Computed values

LDA run on PbZnTe2 (R3m, No. 160) finished: volume = 32.8 Å³/atom
LDA run on TiNbCo5Al (Pmm2, No. 25) finished: volume = 11.5 Å³/atom
r2SCAN run on CoPt4Ni3Si4 (Pm, No. 6), (001) biaxial strain, ε = +3% finished: volume = 13.0 Å³/atom
PBEsol run on Cd2Ta3O8 (C2/m, No. 12) finished: volume = 13.2 Å³/atom
r2SCAN run on Co4RuAl3 (P4mm, No. 99) (remark: doubtful) finished: volume = 12.3 Å³/atom
r2SCAN run on LaZnGa (Imma, No. 74) finished: volume = 21.2 Å³/atom
HSE06 run on Ag3AsO4 (R3c), +0.5% uniaxial strain along [11-20] finished: volume = 14.8 Å³/atom [observed: unstrained Ag3AsO4 (P-43n): volume = 14.31 Å³/atom (diffraction)]
WC run on BaHgAsF (P4/nmm, No. 129), at 3 gigapascals finished: volume = 20.9 Å³/atom
PET-OMat-S (machine-learned potential) run on SnGe7 (P-4m2) finished: volume = 25.5 Å³/atom
HSE06 run on MnCN2 (P63/mmc, No. 194) (remark: not the ground state) finished: volume = 11.8 Å³/atom
EAM (force field) run on Ti2Ag5 (R-3m, No. 166) finished: volume = 17.4 Å³/atom
SG4 run on FeRu3Al12 (Amm2, No. 38), (001) biaxial strain, ε = -1.5% finished: volume = 16.3 Å³/atom
MACE-MPA-0 (machine-learned potential) run on Zr4Co (Ibam) finished: volume = 20.5 Å³/atom
HSE06 run on YFeZn5 (P4/mmm) (remark: not the ground state) finished: volume = 18.6 Å³/atom
PET-OMAD-S (machine-learned potential) run on ordered CdSnS0.5Te1.5 (P4/mmm, No. 123) finished: volume = 27.0 Å³/atom
r²SCAN+SOC run on CaAg6Sb2 (P4/mmm) finished: volume = 21.6 Å³/atom
SevenNet-l3i5 (machine-learned potential) run on MnCoPtAl (F-43m, No. 216) finished: volume = 13.3 Å³/atom
r²SCAN+D3(BJ) run on CH8AsN3O4 (P21/c), at 4 GPa finished: volume = 7.9 Å³/atom [observed: CH8AsN3O4 (P21/c) at ambient pressure: volume = 9.58 Å³/atom (295 K, diffraction)]
PET-OMat-S (machine-learned potential) run on Ti2CoRuGe2 (Pmc21) finished: volume = 14.7 Å³/atom
PBEsol run on Mn3NbZn8 (P3m1, No. 156), at 5 gigapascals finished: volume = 13.1 Å³/atom
r2SCAN run on Ti3CoIr2Si3 (P3m1) finished: volume = 16.0 Å³/atom
EAM (force field) run on Mo2W5 (R-3m, No. 166) finished: volume = 15.9 Å³/atom
SG4 run on ordered Ti5Zn4In0.5Ga0.5 (I4/mmm, No. 139) finished: volume = 15.3 Å³/atom
MACE-MPA-0 (machine-learned potential) run on KNa2AgO2 (I4/mmm, No. 139) finished: volume = 18.5 Å³/atom